DFT results

Cs3MnF7 [P4/mbm, No. 127] by r2SCAN+U -> cell volume per atom 19.7 A^3/atom; vs observed: volume = 19.84 Å³/atom (diffraction)
Cs2NaAlF6 [R-3m] by DFT (PBE) -> cell volume per atom 17.4 A^3/atom; vs observed: volume = 16.42 Å³/atom (diffraction)